Simulation summary

Crystal, Symmetry, System, experiment, Method, Remark, Result
SiGe2N4, P21/m, "(010) surface, 7.6 Å film", -, WC, -, electron affinity 4.94 eV
orthorhombic Ti3Sn (001) surface, -, 9.4 Å slab, -, PBE, -, work function 4.27 eV
Ga2AsBi, R3m, -, -, LDA, -, formation enthalpy -0.07 eV per atom
TiCoNiSi6, P3m1, "neutral titanium on the nickel site, calculated in a cell of 36 atoms", -, PBE, -, density of states N(E) averaged over approximately E_F ± 0.4 eV 0.381 states/eV per atom
CoRuSi4, Pmmn, -, -, PBE, -, D_calc 5.415 g/cm^3; ⟨d_NN⟩ 2.306 Å; cell length a 3.793 Å; lattice parameter b 5.301 Å; c-axis length 8.306 Å; average bond length from Ru to its 8 closest atoms 2.507 Å
Li4Zn4As3P, P-43m, -, -, PBE, -, bulk modulus B 56 GPa
Co3Ag3Cu3In2Pd, P3m1, -, -, MS2, doubtful: it includes the strain energy of another functional's geometry, formation enthalpy 0.13 eV per atom
Fe2O3, R-3c, "neutral iron vacancy, calculated in a cell of 40 atoms", -, PBEsol, -, density of states N(E) averaged over approximately E_F ± 0.4 eV 0.736 states/eV per atom; DOS spin polarization near E_F -72.81 %; net magnetic moment of the simulation cell (spin only) 18 μ_B; maximum spin magnetic moment on a single atom 1.141 μ_B
rutile CrO2, -, "neutral oxygen interstitial, calculated in a cell of 24 atoms", -, PW91, -, density of states N(E) averaged over approximately E_F ± 0.4 eV 0.295 states/eV per atom; DOS spin polarization near E_F 99.34 %; net magnetic moment of the simulation cell (spin only) 16 μ_B; maximum spin magnetic moment on a single atom 2.152 μ_B
TiB, Pnma, "(001) surface, 9.0 Å film", -, SevenNet-l3i5 (machine-learned potential), -, specific surface energy 2.90 J/m2
InP, -, "(110) film, about 10 Å thick, with Sb for the outermost P", -, PBEsol, -, ⟨d_NN⟩ 2.563 Å; thickness d from the bottommost to the topmost atom 9.540 Å; nearest-neighbor distance between a substituted site and the rest of the film 2.733 Å
2H-WTe2, -, "2D form, N = 4 layers", "WTe2 (1T' monolayer, Pmn21): band gap 0.06 eV (monolayer, film, doped, ARPES)", PBE, -, calculated band-gap energy 0.88 eV
TaNbCN (11-20) surface, R3m, 7.9 Å slab, -, PBE, -, density of states N(E) averaged over approximately E_F ± 0.2 eV 0.403 states/eV per atom
MgZnSn2O6, R3, "neutral tin on the zinc site, calculated in a cell of 40 atoms", -, PBE, -, average outward relaxation of the first-neighbor shell around the defect 0.196 Å; largest atomic shift in the host crystal 0.214 Å
ordered Hf0.5Zr0.5N, P-6m2, -1.2% biaxial strain in the (0001) plane, -, r²SCAN, -, density of states N(E) averaged over approximately E_F ± 0.4 eV 0.243 states/eV per atom
beta-Ti3Au, Pm-3n, "Ag substituting for Au, 1 in 8", -, LDA, doubtful: it includes the strain energy of another functional's geometry, substitution energy E_sub 1.54 eV
karrooite (MgTi2O5), Cmcm, "(001) surface, 15.0 Å film", -, PBE, -, electron affinity 3.93 eV
β-Sn3N4, P63/m, -, -, PET-OMat-S (machine-learned potential), without LO-TO splitting, highest optical phonon frequency at Γ 734 cm⁻¹
Ta2O5 (100) surface, Cmmm, 9.7 Å slab, bulk Ta2O5 (phase not stated): band gap 3.9 eV, HSE06@PBE, -, calculated band-gap energy 4.11 eV
ordered PbTe0.5S0.5, P4/mmm, -, -, MACE-MPA-0 (machine-learned potential), -, maximum zone-centre phonon frequency ω_max of the modelled cell 96.85 cm⁻¹
CoCu, P-6m2, -, -, PBEsol, -, cell length a 2.454 Å; c-axis length 4.175 Å; D_calc 9.339 g/cm^3; ⟨d_NN⟩ 2.454 Å; min. internuclear distance 2.454 Å
ordered GaP0.6As0.4, Cm, "neutral arsenic vacancy (site 1 of 2), calculated in a cell of 30 atoms", -, PBEsol, -, average outward relaxation of the first-neighbor shell around the defect -0.299 Å; largest atomic shift in the host crystal 0.431 Å
PdNi2, P-3m1, "(10-10) surface, 4.6 Å film", -, PBE, -, work function 4.82 eV
SrCa2Hg3, P-3m1, -, -, PBEsol, -, V/N 27.3 Å3/atom
CSi3 (11-20) surface, R3m, 6.8 Å slab, -, PET-OMAD-S (machine-learned potential), -, specific surface energy 1.05 J/m2
Ge, Ia-3, "(110) surface, 7.3 Å film, hydrogen-capped", -, LDA, -, ionisation energy 4.59 eV
CaMgGe, F-43m, "(110) surface, 9.6 Å film", -, HSE06@PBE, -, calculated band-gap energy 1.05 eV
Ga2O3, -, "thin (100)-oriented layer, around 12 angstroms thick, outermost gallium swapped out for indium", -, PBE, -, electron affinity 4.24 eV
TaW2MoSe8, Pmm2, "neutral selenium vacancy (site 3 of 4), 24-atom supercell, referenced to the pure elements", -, optB88-vdW, doubtful: it includes the strain energy of another functional's geometry, E_form 2.47 eV
Li8Pt8ZnGa15, F-43m, -, -, PBE, -, density of states N(E) averaged over approximately E_F ± 0.4 eV 0.234 states/eV per atom
Pt2S2SeTe, P3m1, "neutral selenium on the tellurium site, calculated in a cell of 24 atoms", -, r2SCAN+rVV10, -, density of states N(E) averaged over approximately E_F ± 0.4 eV 0.200 states/eV per atom
ordered Cs0.75Rb0.25H, Pm-3m, -, -, PBEsol, -, bulk modulus B 11 GPa